Calculated properties

Formula, Symmetry, Theory, V/N [Å^3/atom], expt.
rutile tungsten(IV) oxide, "P4_2/mnm, #136", GGA-PBEsol, 11, WO2 (P21/c): volume 11.09 Å³/atom (diffraction)
ordered Ta0.25Nb0.75Rh3, "Im-3m, #229", MACE-MPA-0 (machine-learned potential), 15, -
ordered Zn0.5Cd0.5SnSCl2, "C2/m, #12", rev-vdW-DF2, 24, -
ordered OsSbTe0.5S0.5, "P-1, #2", GGA-PBEsol, 20, -
SnIn2GeO7, "Cm, #8", MACE-MPA-0 (machine-learned potential), 14, -
Zr8C4N, R-3m, HISS, 16, -
Pb2CsCl5, "Immm, #71", GGA-PBEsol, 30, "Pb2CsCl5 (I4/mcm): volume 30.19 Å³/atom (223 K, diffraction)"
ordered Hg0.5Zn0.5O, "R-3m, #166", SevenNet-0+D3(BJ) (machine-learned potential), 14, -
NiIrHf, "P2_1/m, #11", HSE, 16, -
CrW2MoTa2N6, "C2/m, #12", PET-OMat-S (machine-learned potential), 10, -
TiTa3P4, "C2, #5", r²SCAN, 16, -
ordered Mg0.5Zn0.5VO3, "Amm2, #38", GGA-PBEsol, 14, -